Simulation summary

Q: What does GGA-PBEsol give for intermetallic LiCd (Fd-3m) (in the unit cell of LiAl)?
A: The density of states within about 0.2 eV of the Fermi energy is 0.293 states/eV per atom and the Fermi velocity averaged over the Fermi surface is 11.08 10⁵ m/s.

Experimentally, unstrained CeO2 (Fm-3m) has a volume of 13.20 Å³/atom (diffraction).
Task: estimate the r²SCAN result for ceria (CeO2) (Fm-3m) (-1.5% biaxial strain in the (001) plane).
Answer: cell volume per atom 13 Å³/atom

Q: What does GGA-PBEsol give for zinc-blende AlP (F-43m) (-1% biaxial strain in the (001) plane)?
A: The cell volume per atom is 20 Å³/atom.

Experiment gives Ag (Fm-3m) at ambient pressure a volume of 16.87 Å³/atom (diffraction).
Task: estimate the EAM (force field) result for fcc Ag (pressure: 20 GPa).
Answer: cell volume per atom 15 Å³/atom

Experimentally, KSnSb (P63mc) has a volume of 35.89 Å³/atom (diffraction).
Task: estimate the GGA-PBEsol result for KSnSb (potassium tin antimonide) (P6_3mc).
Answer: cell volume per atom 36 Å³/atom

Q: What does PET-OMAD-S (machine-learned potential) give for C15 Laves phase Pd2Ba (Fd-3m)?
A: The polycrystalline longitudinal sound velocity is 3.579 km/s, the vt (polycrystal) is 1.764 km/s and the Debye characteristic temperature from elastic data is 214.7 K.

Q: What does HSE06@PBE give for In2AlAs3 (indium aluminum arsenide) (Imm2)?
A: The calculated smallest direct gap is 1.001 eV.

Task: estimate the PBE+D3 result for CdZnSe2 (cadmium zinc selenide) (P-4m2) (uniaxially strained by -1% along [001]).
Answer: ΔE vs. the undeformed cell 0.266 meV/atom and stress along the uniaxial loading direction (positive for tension) -0.332 GPa

Q: What does GGA-PBEsol give for A15 AuTa3 (remark: without LO-TO splitting)?
A: The top zone-centre optical mode is 207 1/cm.

Task: estimate the PET-OMat-S (machine-learned potential) result for AlNbC2 (aluminum niobium carbide) (R-3m).
Answer: frequency of the lowest Γ-point optical mode (negative values denote imaginary frequencies) 109.6 1/cm

In experiments on unstrained Sn (Fd-3m), the volume is 34.19 Å³/atom (diffraction).
Q: What does r²SCAN give for alpha-Sn ((001) biaxial strain, ε = +1.5%)?
A: The cell volume per atom is 36 Å³/atom.

In experiments on In2ZnSe4 (I-4), the volume is 26.60 Å³/atom (diffraction).
Q: What does LDA give for defect chalcopyrite In2ZnSe4?
A: The cell volume per atom is 26 Å³/atom.

Task: estimate the HSEsol result for Sr2Si (strontium silicide) (Pnma).
Answer: calculated band-gap energy 0.7 eV

Q: What does r²SCAN give for intermetallic TaAl (Pm-3m) (remark: doubtful)?
A: The Fermi velocity averaged over the Fermi surface is 4.429 10⁵ m/s.

Task: estimate the HSE result for GeSi3 (P3m1) ((0001) biaxial strain, ε = -0.8%).
Answer: calculated band-gap energy 1.1 eV

Experiment gives AgMgSb (I-4c2) a volume of 22.27 Å³/atom (diffraction).
Task: estimate the LDA result for half-Heusler AgMgSb.
Answer: cell volume per atom 22 Å³/atom